DFT results

We ran r2SCAN+rVV10 on bismuth sulfobromide (BiSBr) (space group P3m1) and found that its E$_{form}$ is -0.6 eV/atom. As measured, BiSBr (Pnma) has a formation enthalpy of -168.2 kJ/mol (powder, 298 K, decomposition pressure measurements). When LaBi$_2$O$_4$Cl (space group P4/mmm) is calculated with DFT-r2SCAN, the E$_{form}$ is -2.2 eV/atom. We ran DFT-r2SCAN on LaAu2ThN2 (space group P4mm) and found that its E$_{form}$ is -1.2 eV/atom. We ran DFT-PBE on AuBe12 (space group I4/mmm) and found that its E$_{form}$ is 0.1 eV/atom.